First-principles data

the cesium cadmium vanadium fluoride CsCdVF$_6$ (space group Imma) was studied in PBE+U, where its volume equals 18.5 A^3/atom.
Within r2SCAN, the iron platinum boride Fe$_3$PtB$_4$ (space group Imm2) (remark: doubtful) is found to have a volume of 8.9 A^3/atom.
the iridium molybdenum oxide IrMoO$_4$ (space group Cmmm) was studied in rSCAN (remark: not the ground state), where its total magnetic moment per atom equals 0.18 μ_B/atom.
Within PBEsol, the niobium oxide NbO$_2$ (space group I4$_1$/a) (-0.75% biaxial strain in the (001) plane) is found to have a volume of 11.4 A^3/atom.
Within LDA, the scandium indium aluminum nitride ScInAl$_2$N$_4$ (space group P3m1) is found to have a ΔH$_f$ of -1.31 eV per atom.
Within PBEsol, intermetallic CuBi (space group R$\bar{3}$m) is found to have a density of states within about 0.2 eV of the Fermi energy of 0.455 states/eV per atom and a mean Fermi speed of 12.02 10⁵ m/s.
Within r2SCAN, a free-standing 2D crystal of WMo$_3$SSe$_7$ (+2% biaxial strain in its plane) is found to have a computed VBM–CBM gap of 1.28 eV.
ordered TiTe$_{0.25}$Se$_{0.75}$ (space group P$\bar{6}$m2) was studied in SevenNet-0 (machine-learned potential), where its elastic stiffness constant C$_{44}$ equals 72.44 GPa, its Poisson's ratio ν$_H$ in the Hill approximation equals 0.279, its longitudinal sound velocity v$_l$ (polycrystalline) equals 4.791 km/s, its transverse sound velocity v$_t$ of the polycrystalline aggregate equals 2.651 km/s and its θ$_D$^el equals 334.5 K.
Ga3AsSb2 (space group Imm2) was studied in PBEsol, where its volume equals 26.5 A^3/atom.
Within BLYP, ordered MnSe$_{0.5}$Te$_{0.5}$ (space group P$\bar{6}$m2) (+1% biaxial strain in the (11-20) plane, other dimensions held) (remark: doubtful) is found to have a density of states within about 0.2 eV of the Fermi energy of 0.092 states/eV per atom.
When FeSb (hexagonal, P63/mmc) is measured, a = 4.06 Å (X-ray diffraction) and the density is 8.05 g/cm³ (X-ray diffraction). the iron antimonide FeSb (space group P6$_3$/mmc) (spins alternating (0001) planes) was studied in PBE, where its cell parameter a equals 3.964 Å, its length of lattice vector c equals 5.026 Å, its crystallographic density D$_x$ equals 8.625 g cm⁻³ and its average distance from each atom to its closest neighbor equals 2.562 Å.
A sheet of Sc4O3Se3 was studied in LAK, where its CBM depth below vacuum equals 4.57 eV.
Within PBEsol, the indium copper oxide InCuO (space group P4$_3$22) is found to have a G$_H$ of 3.08 GPa, an E$_{VRH}$ of 9.06 GPa, an elastic stiffness constant C$_{11}$ of 59.22 GPa, an elastic stiffness constant C$_{12}$ of 53.11 GPa, an elastic stiffness constant C$_{13}$ of 45.24 GPa and an elastic stiffness constant C$_{33}$ of 48.88 GPa.
the palladium chromium oxide PdCrO$_2$ (space group C2/m) (-1% biaxial strain in the (001) plane) was studied in PBEsol, where its cell parameter a equals 4.809 Å, its unit-cell parameter b equals 2.899 Å, its length of lattice vector c equals 6.291 Å, its crystallographic density D$_x$ equals 7.430 g cm⁻³, its average distance from each atom to its closest neighbor equals 1.961 Å and its shortest O nearest-neighbour distance equals 1.948 Å.
In the lab, Fe3Si (Fm-3m) shows a saturation moment per atom of 1.27 μB (D0_3, 6.5 K, bulk, prepared at 800 C). Within AM05, Fe3Si (space group Fm-3m) is found to have a total magnetic moment per atom of 1.22 μ_B/atom.
Within PBEsol, Ca4HfN4 (space group P-1) (-2% biaxial strain in the (100) plane) is found to have a computed VBM–CBM gap of 1.32 eV.
Within MACE-MPA-0 (machine-learned potential), intermetallic Co$_2$Pd (space group P$\bar{3}$m1) (remark: without LO-TO splitting) is found to have a highest phonon wavenumber at q = 0 (without LO–TO splitting) of 251 cm^-1.
Measurements on Ga2AlN3 (alloy, P63mc) find a band gap of 4.09 eV (film, photoluminescence peak). Ga2AlN3 (space group P3m1) was studied in HSE06@PBE, where its computed minimum direct band gap equals 3.906 eV.
MgHgSeTe (space group R3m) was studied in MACE-MPA-0 (machine-learned potential), where its G$_H$ equals 13.74 GPa, its E$_{VRH}$ equals 36.71 GPa, its elastic stiffness constant C$_{11}$ equals 61.62 GPa, its elastic stiffness constant C$_{12}$ equals 28.22 GPa, its elastic stiffness constant C$_{13}$ equals 23.05 GPa and its elastic stiffness constant C$_{33}$ equals 62.94 GPa.
ordered W$_{0.5}$Mo$_{0.5}$O$_3$ (space group P6/mmm) was studied in PBEsol (remark: doubtful: the gap is so narrow that the bands may be inverted), where its m$_h$* (harmonic average over directions) equals 1.897 m0.
intermetallic CoAl$_2$Ni (space group Cm) was studied in PBEsol, where its average distance from the Al site to its 12 nearest neighbors equals 2.589 Å.
Within PBE, the niobium carbide Nb$_4$C$_3$ (space group R3m) is found to have a density of states within about 0.2 eV of the Fermi energy of 0.452 states/eV per atom.
Within LDA, the yttrium hafnium copper silicide YHfCu$_2$Si$_4$ (space group P4mm) (remark: doubtful: it includes the strain energy of another functional's geometry) is found to have a ΔH$_f$ of -0.51 eV per atom.
Within WC+SOC, a sheet of BiTeI is found to have a computed minimum direct band gap of 1.035 eV.